First-principles data

Calculations on clinopyroxene MgGeO₃(001) (C2/c, No. 15) (film thickness 5.1 Å) with DFT (PBEsol) yield an electron affinity of 3.60 eV. Calculations on the (010) surface of Zn5S3SeTe (Imm2) (3.9 Å film) with DFT (r2SCAN) yield an electron affinity of 3.06 eV. With hybrid DFT (HSE06), we obtain for AlBN₂(112̄0) (R3m, No. 160) (film thickness 14.2 Å) (remark: doubtful: the cells may differ in a second way, such as a distortion that only some of them made, so their differences needn't come from the stated change) an electron affinity of 2.06 eV. Calculations on a two-dimensional structure of Bi₃SbSeTe₅ (Cm, No. 8) (thickness of 2 layers) with HSEsol (remark: doubtful) yield an electron affinity of 4.69 eV. With vdW-DF-cx, we obtain for a two-dimensional structure of WSSe (P3̄m1, No. 164) (thickness of 2 layers) (remark: doubtful) an electron affinity of 3.45 eV. Calculations on the (100) surface of rutile TiO2 (P42/mnm) (4.6 Å film) with DFT (r2SCAN) yield an electron affinity of 4.68 eV. Measurements on TiO2 (rutile, P42/mnm) find an electron affinity of 3.9 eV (approximate). Calculations on InGaN₂(010) (Cm, No. 8) (film thickness 8.5 Å) with DFT (r2SCAN) yield an electron affinity of 4.67 eV. Calculations on Sb₂SeTe₂(010) (C2/m, No. 12) (film thickness 4.2 Å) with DFT (PBE) yield an electron affinity of 3.25 eV. With HSE06@PBE, we obtain for a two-dimensional structure of WMoO₆ (Pmn2₁, No. 31) (thickness of 2 layers) an electron affinity of 6.39 eV. With PBE0@PBE, we obtain for zinc-blende SiGe(110) (F4̄3m, No. 216) (4.0 Å slab, dangling bonds saturated with H) an electron affinity of 2.21 eV. Calculations on the (001) surface of GeSiO4 (P21/c) (7.0 Å film) with DFT (PBEsol) yield an electron affinity of 4.26 eV. With PBE+D3(BJ), we obtain for a two-dimensional structure of In₂Sb₂Se₃Te₃ (Cm, No. 8) (1-layer slab) an electron affinity of 4.91 eV. Calculations on In₃As₂Sb(112̄0) (P3m1, No. 156) (film thickness 8.8 Å) with DFT (PBEsol) yield an electron affinity of 4.03 eV. With DFT (PBEsol), we obtain for ScInN₂(110) (P4/mmm, No. 123) (film thickness 4.6 Å) an electron affinity of 3.81 eV. With DFT (PBE), we obtain for the (11-20) surface of In2PSb (R3m) (6.7 Å film) an electron affinity of 4.41 eV. With hybrid DFT (HSE06), we obtain for a two-dimensional structure of PbZnTe₂ (P6₃mc, No. 186) (1-layer slab) (remark: doubtful) an electron affinity of 3.83 eV. Calculations on a (100)-cut slab of InGaAs₂ (t_film ≈ 12 Å, surface ∥ parent {11-20}_hex, N replacing the outermost As) with DFT (PBEsol) yield an electron affinity of 4.32 eV. With DFT (PBE), we obtain for cristobalite-type BAsO₄(100) (I4̄, No. 82) (film thickness 4.5 Å) an electron affinity of 3.60 eV. With DFT (LDA), we obtain for a two-dimensional structure of Mo₂SeS₃ (Cm, No. 8) (1-layer slab) (remark: doubtful) an electron affinity of 4.00 eV. With DFT (PBE), we obtain for InGaAlBSb₄(010) (Cm, No. 8) (film thickness 10.7 Å) an electron affinity of 4.09 eV. With rev-vdW-DF2, we obtain for a two-dimensional structure of SnGeSe₂ (Pmc2₁, No. 26) (1-layer slab) (remark: doubtful) an electron affinity of 3.85 eV. With DFT (PBE), we obtain for the (11-20) surface of Mg2HgZn2Te5 (R3m) (4.5 Å film) an electron affinity of 3.42 eV. With DFT (r2SCAN), we obtain for a two-dimensional structure of CdTiCl₆ an electron affinity of 5.77 eV. Calculations on Al₂B₃P₅(010) (Cm, No. 8) (film thickness 6.8 Å) with DFT (PBEsol) yield an electron affinity of 4.80 eV. Calculations on the (101̄0) facet of zincite (ZnO) (film thickness 11.4 Å) with DFT (PBEsol) yield an electron affinity of 5.04 eV. In the lab, it shows an electron affinity of 4.6 eV ((10-10) face). With DFT (r2SCAN), we obtain for SnGeSi₄(010) (Imm2, No. 44) (18.0 Å slab, dangling bonds saturated with H) an electron affinity of 3.62 eV. Calculations on Al₂PAs(112̄0) (R3m, No. 160) (film thickness 6.0 Å) with HSE03 yield an electron affinity of 4.98 eV. With HSE06@PBE, we obtain for Li₂HfF₆(101̄0) (P3̄1m, No. 162) (film thickness 8.6 Å) an electron affinity of 0.91 eV. With SCAN, we obtain for Cd₅STe₄(112̄0) (R3m, No. 160) (film thickness 6.9 Å) an electron affinity of 3.91 eV. Calculations on the (110) surface of ScAlN2 (P4/mmm) (15.0 Å film) with DFT (LDA) yield an electron affinity of 2.91 eV. With DFT (LDA), we obtain for the (100) surface of AlNbO4 (P21) (14.6 Å film) an electron affinity of 5.34 eV. With PBE0@PBE, we obtain for a two-dimensional structure of HfZrS₂Se₂ (P2/m, No. 10) (thickness of 2 layers) an electron affinity of 4.61 eV.